[PBE+D3(BJ)] Sn2PtS2Se4 in #8, sheet, 2L (remark: doubtful): IP = 5.64 eV
[PBEsol] tuite (Ca3P2O8): static εr = 30.9; vs lab value: Ca3P2O8 (α, P21/c): static permittivity 9.1 (ceramic, microwave frequency, sintered 1500 C for 10 min)
[PBE0@PBE] Ga3AlN4 in P3m1, (11-20) surface, 7.9 Å film: computed direct gap Eg,dir = 3.927 eV; vs lab value: Ga3AlN4 (alloy, P63mc): band gap 3.95 eV (film, 106 nm, 300 K, spectroscopic ellipsometry)
[PBEsol] pseudobrookite-type Ti3O5, (0 0 1) surface plane, 9.9 Å slab: net magnetic moment μ = 0.00 μB per atom
[PBEsol] NiH in Fm-3m: mean Fermi velocity ⟨vF⟩ = 4.332 10⁵ m/s
[revPBE] MoAu intermetallic in #166 (remark: doubtful: it includes the strain energy of another functional's geometry): alloy formation energy referenced to the Im-3m phases of molybdenum and gold = 601.1 meV atom⁻¹
[LDA] cobalt nickel silicide CoNiSi4 in #59, (1 0 0) surface plane, 3.8 Å slab: electronic DOS in a window of about ±0.2 eV centered on the Fermi energy = 0.457 states/eV per atom
[PBEsol] B3As2Sb in #156: computed largest energy gap near the Fermi level = 0.632 eV, computed E_gap (HOMO-LUMO) = 0.632 eV
[PBEsol] cadmium mercury selenide CdHgSe2 in #115: a-axis length = 4.333 angstrom, unit cell dimension c = 6.103 angstrom
[PBE] 4H-ZnS in #186, (11-20) surface plane, 5.7 Å slab: IP = 6.20 eV; vs lab value: ZnS (phase not stated): ionisation energy 7.5 eV (photothreshold)
[SevenNet-l3i5 (machine-learned potential)] MgSn2SSe2 in #164, point defect N_S, substituted fraction x = 1/4: ΔE_sub = 2.23 eV
[PBE] MnNiAgGa intermetallic in #99, (1 1 0) surface plane, 8.1 Å slab: surface energy σ = 1.16 J/m2
[PET-OMAD-S (machine-learned potential)] GaAlAsBi in #160, point defect Zn_Ga, substituted fraction x = 1/7: ΔE_sub = 0.21 eV
[PBE] SiO2 in #33, (1 0 0) surface plane, 5.1 Å slab: surface energy σ = 0.67 J/m2; vs lab value: SiO2 (phase not stated): mean surface energy 0.287 J/m²
[PBE0@PBE] indium gallium sulfide InGaS2 in #160, sheet, layer number N = 1: computed Eg = 3.56 eV
[r2SCAN] Ba4Mg2In2Si3Ge in #42: formation energy = -0.46 eV atom⁻¹
[HSE06@PBE] anatase HfO2, point defect Pd_Hf, substituted fraction x = 1/10: computed E_gap (HOMO-LUMO) = 3.338 eV
[PET-OMAD-S (machine-learned potential)] zirconium hafnium selenide ZrHfSe4 in #119: mean atomic volume = 24.9 Å³ per atom
[rev-vdW-DF2] hafnium tantalum selenide Hf2TaSe6 in #164: a-axis length = 3.649 angstrom, unit cell dimension c = 18.53 angstrom
[vdW-DF-cx] NaCl-type CaSe, point defect Pb_Ca, substituted fraction x = 1/16 (remark: doubtful: it includes the strain energy of another functional's geometry): ΔE_sub = 3.27 eV
[MACE-MPA-0 (machine-learned potential)] CdSiO3 in #155: formation energy = -1.94 eV atom⁻¹; vs lab value: CdSiO3 (phase not stated): formation enthalpy -2.3509 eV/atom (298 K)
[SCAN] rock-salt HfC in Fm-3m (remark: doubtful): electronic DOS in a window of about ±0.4 eV centered on the Fermi energy = 0.124 states/eV per atom
[PBEsol] scandium yttrium oxide ScYO3 in #8: CBM effective mass = 2.16 m_0
[r2SCAN] lithium fluoride LiF in #225: static εr = 8.3; vs lab value: static permittivity 9 (cubic)
[LDA] Ga3BP4 in #215: computed Eg = 1.12 eV
[PBEsol] CaBe2Ge2-type LaNi2As2, (1 0 0) surface plane, 6.3 Å slab: electronic DOS in a window of about ±0.2 eV centered on the Fermi energy = 0.632 states/eV per atom
[PBE+D3(BJ)] Sb2S3 in #166, sheet, 2L: IP = 5.59 eV
[PBE] MgZnSSe in #25, point defect Sb_Zn, substituted fraction x = 1/8: net μ_spin per cell = 0.997 μ_B, maximum local spin moment = 0.229 μ_B
[PBE+D3(BJ)] pyrite-type GeO2, point defect V_O^{0}, supercell of 24 atoms, under oxygen-rich conditions (remark: doubtful: it includes the strain energy of another functional's geometry): formation enthalpy = 4.11 eV
[PBE] lead cadmium sulfide Pb3CdS4 in #166, (11-20) surface plane, 8.3 Å slab: surface energy σ = 0.20 J/m2
[PBE] Li3PS2Se2 in #42, (1 1 0) surface plane, 8.7 Å slab: mean nearest-neighbour (NN) spacing = 2.251 angstrom, slab thickness between the outermost nuclei = 9.124 angstrom, shortest interatomic distance d_min = 1.996 angstrom
[PBE] niobium zirconium carbide Nb2ZrC3 in #164, point defect O_C (next to 3 Nb and 3 Zr), O doping level: 16.7%: electronic DOS in a window of about ±0.4 eV centered on the Fermi energy = 0.345 states/eV per atom